DFT results

We ran GGA-PBE on Y2PtZn (P4/mmm) (-0.5% biaxial strain in the (001) plane) (remark: without LO-TO splitting) and found that its highest zone-center phonon is 180 cm-1.

We ran MACE-MPA-0 (machine-learned potential) on GeSc2TiO6 (R3) and found that its shear modulus (Hill average) is 43.09 GPa, its Young's modulus (Hill average) is 117.1 GPa, its elastic constant C11 is 198.2 GPa, its elastic constant C12 is 128.4 GPa, its elastic constant C13 is 106.3 GPa and its elastic constant C33 is 176.0 GPa.

When a sheet of Ga2SeTe2 (on the lattice of Sb2SeTe2) is calculated with MS2 (remark: doubtful), the work function is 5.5 eV.

We ran r²SCAN on tetragonal LiH2N (I-4) (at a pressure of 2 GPa) and found that its hole mass (harmonic mean over directions) is 4.013 m_e.

We ran r²SCAN on Sr2PbO4-type Cd2SnO4 (remark: without LO-TO splitting) and found that its highest zone-center phonon is 612 cm-1.

When monoclinic GeHf2N4 (Pm) is calculated with HSE06@PBE, the calculated smallest direct gap is 2.593 eV.

We ran PET-OMat-S (machine-learned potential) on trigonal Sr3SiSe (P3m1) (at a pressure of 2 GPa) and found that its lowest optical phonon at the zone centre (negative if imaginary) is 57.20 cm⁻¹.

We ran GGA-PBE on rhombohedral Bi2FeAlO6 (R3) and found that its lattice constant a is 5.549 Å, its lattice constant c is 13.87 Å, its density is 8.036 g/cm³, its mean distance to the nearest neighbour is 2.009 Å, its shortest distance from Fe to its first shell of neighbours is 1.967 Å and its longest distance from Fe to its first shell of neighbours is 2.198 Å.

We ran GGA-PBE on hexagonal InPS2 (P-6m2) and found that its volume is 21 Å³/atom.

When orthorhombic TiAl2N3 (Pmmn) is calculated with revPBE, the density of states within about 0.4 eV of the Fermi level is 0.168 states/eV per atom.

When monoclinic ordered Ge1.5Sn1.5N4 (Pm) is calculated with GGA-PBEsol, the mean distance from the Sn site to its 4 nearest neighbours is 2.029 Å.

When tetragonal Co2Pd3Si10 (I4/mmm) (cell parameters taken from Co2Ni3Si10) is calculated with GGA-PBE, the density of states within about 0.4 eV of the Fermi level is 0.166 states/eV per atom.

When tetragonal HfWCN (P4/mmm) is calculated with GGA-PBEsol, the density of states within about 0.2 eV of the Fermi level is 0.397 states/eV per atom and the mean Fermi velocity is 7.361 10⁵ m/s.

We ran rev-vdW-DF2 on trigonal Ge2Ga2Te5 (P-3m1) (+0.8% equibiaxial strain in (0001)) and found that its strain normal to the (0001) plane is -0.909 %.

When a sheet of SnMoS2Se2 is calculated with HSE, the calculated band gap is 0.0 eV.

We ran GGA-PBEsol on Si-II (+3% uniaxial deformation along [110]) (remark: doubtful) and found that its energy relative to the unstrained cell is 6.705 meV/atom.

When hexagonal BN (P-6m2) (at a pressure of 0.5 GPa) is calculated with GW (G₀W₀@PBE), the calculated smallest direct gap is 6.062 eV. In the lab, BN (hexagonal (layered), P63/mmc) shows a smallest direct gap of 6.42 eV (film, 300 K, photocurrent excitation spectroscopy).

We ran LAK on a two-dimensional crystal of ordered In0.5Ga0.5Te (remark: doubtful) and found that its electron affinity is 3.5 eV.

When rhombohedral ordered GaP0.6As0.4 (R3m) is calculated with r²SCAN, the hole mass (harmonic mean over directions) is 0.187 m_e.

When Y2ScAlN4 (P2/m) is calculated with HSE03, the calculated smallest direct gap is 1.047 eV.

When a sheet of SnGeSe4 is calculated with GGA-PBE, the electron affinity is 5.6 eV.

When tetragonal SnZrO3 (P4mm) is calculated with RPBE, the volume is 16 Å³/atom.

We ran PET-OMAD-S (machine-learned potential) on wurtzite InAs (P6_3mc) (+1.5% equibiaxial strain in (0001)) and found that its volume is 29 Å³/atom. Measurements on unstrained InAs (F-43m) find a volume of 27.79 Å³/atom (diffraction).

When trigonal ordered Mg0.5Cd0.5Te (P3m1) is calculated with GGA-PBE (remark: doubtful), the mean electronic relative permittivity is 6.871.